crystal & space group & functional & result & expt. \\
\hline
zinc-blende BAs & - & DFT-PBEsol & mean high-frequency relative permittivity 9.868; mean long-wavelength refractive index 3.141; optical birefringence (extraordinary minus ordinary) 0.000 & refractive index 3.02 (single crystal, at 778 nm, Brewster angle) \\
In2AlGaSe6 & P1, #1 & DFT (r2SCAN) & mean high-frequency relative permittivity 6.531; mean long-wavelength refractive index 2.556 & - \\